Calculated properties

Q: What does r2SCAN give for Ta2BS [P63/mmc]?
A: The ωp,mid/ωp,max (principal values) is 1, the fraction of incident solar radiation absorbed by a flat surface is 43 %, the luminous transmittance in daylight (200 nm film) is 0.00 %, the quasi-static Q_LSPR (−ε1/ε2) at 555 nm is 0.00, the optical reflectance for 555 nm light is 45 % and the reflectivity difference ΔR between polarisations at λ = 555 nm is 2 points.

Q: What does Boltzmann equation in r2SCAN give for Y2CSe [R-3m] (remark: without scattering by electrons)?
A: The lattice thermal conductivity anisotropy ratio κ_max/κ_min at 300 K (BTE, r2SCAN) is 1.03, the lattice contribution to the thermal conductivity along the least conducting axis at 300 K, calculated by solving the BTE with the r²SCAN functional is 9.49 W/m·K and the r2SCAN direction-averaged lattice thermal conductivity κL at 300 K is 9.6 W/m·K.

Q: What does r2SCAN give for Hf3Nb2B6 [Cmmm]?
A: The V/N is 11.5 A^3/atom.

Task: estimate the r2SCAN result for Sc2Mg2Hf [I4/mmm].
Answer: heat of formation -0.03 eV per atom

Task: estimate the r2SCAN result for Mg2HgF6 [P-31m].
Answer: magnetic moment per atom 0.00 μ_B/atom

Q: What does r2SCAN give for ZrSi2O6 [C2/c]?
A: The heat of formation is -3.21 eV per atom.

Q: What does r2SCAN give for a (101)-oriented Sc2Hf2N3 surface [C2/m]?
A: The vacuum work function is 2.58 eV.

Task: estimate the HSE06+D3 result for Li2InAlTe4 [I-4].
Answer: V/N 29.4 A^3/atom

Task: estimate the HSE06 result for GeS2 [R-3m].
Answer: calculated band gap Eg 1.40 eV
In the lab, GeS2 (amorphous) shows an optical gap of 3.2 eV (298 K, approximate).

Task: estimate the r2SCAN+rVV10 result for GeAsTe3 [P21/m] (remark: without scattering by electrons; metallic, and in good metals electrons carry most of the heat; the lattice part leaves out scattering by electrons, so may be too high).
Answer: r²SCAN Wiedemann-Franz electronic thermal conductivity κel at 300 K 5.20 W/m·K, phononic thermal conductivity κph parallel to the crystallographic a axis at 300 K from the BTE at the r2SCAN level 0.45 W/m·K, lattice thermal conductivity along the b axis at 300 K (BTE, r2SCAN) 1.10 W/m·K, lattice contribution to the c-axis thermal conductivity at 300 K from Boltzmann transport theory at the r2SCAN level 0.66 W/m·K, average LTC at 300 K excluding isotope scattering, from r2SCAN Boltzmann transport calculations 0.78 W/m·K and largest principal value of the r2SCAN BTE lattice thermal conductivity tensor at 300 K 1.10 W/m·K

Q: What does r2SCAN give for Sr2CaWO6 [I4/m]?
A: The V/N is 13.8 A^3/atom.
Experiment gives Sr2CaWO6 (P21/c) a volume of 13.84 Å³/atom (293 K, diffraction).

Task: estimate the r2SCAN+rVV10 result for beta-Sr2GeN2.
Answer: calculated density 4.94 g/cc, energy relative to competing phases 8 meV atom⁻¹, cohesive energy Ec 4.38 eV per atom and electronic density of states at the Fermi level N(EF) 0.05 per eV per atom

Task: estimate the r2SCAN+rVV10 result for Ga4TeSe3 [P63mc].
Answer: static dielectric constant ε0 9.5

Q: What does r2SCAN give for Ta2NbPt3 [Pmma]?
A: The V/N is 16.2 A^3/atom.

Task: estimate the r2SCAN result for Sc4N3 [R-3m].
Answer: V/N 13.4 A^3/atom

Q: What does HSE06 give for Ba3SiO5 [I4/mcm]?
A: The calculated smallest direct band-gap energy Eg,dir is 5.04 eV.

Q: What does PBEsol give for Mg3NF3 [Pm-3m] (temperature: 300, grain: 20)?
A: The phonon thermal conductivity κph in the best heat-conducting direction at 300 K (Boltzmann transport, PBEsol functional) is 16.74 W/m·K, the PBEsol-BTE mean phonon thermal conductivity at 300 K neglecting phonon-isotope scattering is 17.15 W/m·K, the relative contribution of four-phonon processes to the scattering of heat-carrying modes at 300 K, from the Boltzmann transport equation with the PBEsol functional is 17.9 %, the thermal-conductivity-weighted median phonon mean free path Λ50 at 300 K (Boltzmann transport, PBEsol) is 30.6 nm, the phonon thermal conductivity in the a direction at 300 K from the BTE with PBEsol force constants is 16.74 W/m·K and the lattice thermal conductivity along the b axis at 300 K from the Boltzmann transport equation with PBEsol is 16.74 W/m·K.

Task: estimate the r2SCAN+rVV10 result for SiTeS [C2/m].
Answer: magnetic moment per atom 0.00 μ_B/atom

Q: What does r2SCAN give for full-Heusler Co2MnAl?
A: The compression modulus is 198 GPa.

Task: estimate the optB86b-vdW result for RuRh4 [R-3m].
Answer: calculated band gap Eg 0.00 eV

Task: estimate the r2SCAN+rVV10 result for a (110)-oriented In3AlCl6 surface [Cmc21].
Answer: ionisation energy 5.87 eV

Q: What does r2SCAN give for CuScS2 [P3m1]?
A: The calculated density is 3.96 g/cc, the energy relative to competing phases is -30 meV atom⁻¹ and the cohesive energy Ec is 4.95 eV per atom.

Task: estimate the r2SCAN result for Cu2Al2Te3S [C2].
Answer: largest principal value of the r2SCAN BTE lattice thermal conductivity tensor at 300 K 7.66 W/m·K and increase in κL from natural abundance to isotopically pure at 300 K in r2SCAN 1.42 %

Task: estimate the r2SCAN+rVV10 result for a (01-18)-oriented SrSn3Se4 surface [R-3m].
Answer: surface energy σ 0.24 J/m2

Q: What does r2SCAN+rVV10 give for Al2BiAs [I-42d]?
A: The calculated smallest direct band-gap energy Eg,dir is 1.21 eV and the calculated band-gap energy (incl. SOC) is 0.91 eV.

Task: estimate the MPB, on r2SCAN with the gap of HSE06 result for copper antimony disulfide [Pnma] (remark: the shortest wavelength that was tried).
Answer: shortest wavelength with anomalous dispersion in a waveguide 801 nm

Task: estimate the r2SCAN result for Mn3WO6 [R-3].
Answer: heat of formation -2.12 eV per atom

Q: What does r2SCAN+D4 give for cadmium diphosphide [P-3m1]?
A: The V/N is 18.2 A^3/atom.
Experimentally, CdP2 (Pna21) has a volume of 23.07 Å³/atom (diffraction).

Q: What does r2SCAN give for Li2AgAl [F-43m]?
A: The calculated density is 4.00 g/cc, the energy relative to competing phases is -11 meV atom⁻¹, the cohesive energy Ec is 2.63 eV per atom and the electronic density of states at the Fermi level N(EF) is 0.31 per eV per atom.

Q: What does r2SCAN give for MnCo5Ga2 [I4/mmm]?
A: The ωp,mid/ωp,max (principal values) is 0.96, the fraction of incident solar radiation absorbed by a flat surface is 39 %, the luminous transmittance in daylight (10 nm film) is 25 %, the quasi-static Q_LSPR (−ε1/ε2) at 633 nm is 0.13, the optical reflectance for 633 nm light is 56 % and the reflectivity difference ΔR between polarisations at λ = 633 nm is 6 points.

Task: estimate the HSE06, on the structure from r2SCAN+U result for MgNiSi2O6 [C2/c].
Answer: electronic dielectric constant 3.01

Task: estimate the r2SCAN result for a (120)-oriented lead(II,IV) oxide surface [Pbam].
Answer: surface energy σ 0.36 J/m2